Calculated properties

| Compound | Space group | Case | Theory | Remark | Result | experiment |
|---|---|---|---|---|---|---|
| Sc4BP2 | I4/mmm, No. 139 | - | GGA-PBEsol | - | volume per atom 18.1 Å³/atom | - |
| C2H6Zn | P21/c, No. 14 | at 8 GPa | LDA | - | reciprocal of the direction-averaged inverse hole effective mass 1.235 m_0 | - |
| PbAg2GeO4 | I222, No. 23 | at 8 GPa | HSE06 | - | calculated band-gap energy 1.99 eV | - |
| Au2Ag6Bi | Immm, No. 71 | at 3 GPa | r²SCAN | doubtful: the k-mesh, or the interpolation on it, may be too coarse | lattice parameter along the a axis 3.063 Å; lattice parameter b 8.829 Å; lattice parameter c 12.16 Å; maximum distance from Bi to its first-shell neighbors 3.063 Å | - |
| SrLi6F8 | R-3, No. 148 | - | HSEsol | - | calculated band-gap energy 9.66 eV | - |
| As2SeS2O2 | C2/c, No. 15 | - | r2SCAN-L | - | calculated minimum direct band gap 1.230 eV | - |
| SiC | P-4m2, No. 115 | - | r²SCAN | - | volume per atom 10.6 Å³/atom | SiC (R3m): volume = 10.36 Å³/atom (diffraction) |
| MgB2GeN4 | I-42m, No. 121 | - | LDA | - | calculated band-gap energy 3.08 eV | - |
| MnFePd3Ni3 | C2/m | - | HSE06 | doubtful: the cell isn't fully relaxed | polycrystalline longitudinal sound velocity 3.635 km/s; polycrystalline transverse sound velocity 1.802 km/s; Debye temperature from elastic constants 251.0 K | - |
| TaMo3Ru10Co2 | I4/mmm, No. 139 | - | optB88-vdW | - | DOS near EF (about ±0.4 eV) 1.012 states/eV per atom | - |
| ordered Fe2Si1.5Ge1.5 | C222, No. 21 | +1.5% uniaxial strain along [001] | GGA-PBEsol | - | volume per atom 12.6 Å³/atom | - |
| Pt3Mn4 | R3 | at 5 GPa | GGA-PBEsol | not the ground state; doubtful: the cells may be in different spin or electronic states, so their differences needn't come from the stated change | net magnetization 0.85 μB per atom | - |
| CdFe2O4 | Imma, No. 74 | on the lattice of MgFe2O4 | SevenNet-l3i5 (machine-learned potential) | - | compression modulus 206 GPa | - |
| TiRh | Pmma, No. 51 | - | HSEsol | - | volume per atom 14.2 Å³/atom | TiRh (P4/mmm): volume = 14.60 Å³/atom (diffraction) |
| CaBiSeS | R3m, No. 160 | - | BEEF-vdW | - | DOS near EF (about ±0.2 eV) 0.624 states/eV per atom; average band velocity magnitude at EF 3.744 10⁵ m/s | - |
| Nb4Al | Fmmm, No. 69 | -1.5% uniaxial strain along [001] | GGA-PBEsol | - | volume per atom 17.0 Å³/atom | - |
| Sc3Ga2N5 | I-4m2 | -2.4% biaxial strain in the (001) plane | r²SCAN | - | volume per atom 13.0 Å³/atom | - |
| chalcopyrite CuGaSe2 | - | +1.2% shear strain between [110] and [001] | r2SCAN0 | - | calculated minimum direct band gap 2.219 eV | unstrained CuGaSe2 (I-42d): band gap = 1.7 eV (experimental value quoted from Samanta) |
| TaW4Mo4 | I4/mmm | - | LDA | - | DOS near EF (about ±0.2 eV) 0.475 states/eV per atom | - |
| Ag2HfSe3 | C2/m | at 3 GPa | GGA-PBEsol | - | electron band mass 1.64 m_0 | - |
| Fe3Ni7 | C2/m | - | MEAM (force field) | - | frequency of the lowest Γ-point optical mode (negative values denote imaginary frequencies) 140.0 1/cm | - |
| hexagonal CrSi2 | - | +1.5% biaxial strain in the (0001) plane, other dimensions held | PET-MAD-S 1.6 (machine-learned potential) | - | energy difference ΔE with respect to the unstrained lattice 7.113 meV per atom; mean in-plane stress σ∥ (positive = tensile) 6.310 GPa | - |
| Mo4GaSiC2 | P-6m2, No. 187 | - | PET-MAD-S 1.6 (machine-learned potential) | - | volume per atom 13.1 Å³/atom | - |
| Ta3SiC | Cmcm, No. 63 | - | LDA | doubtful: it includes the strain energy of another functional's geometry | formation energy from the elements -0.66 eV atom⁻¹ | - |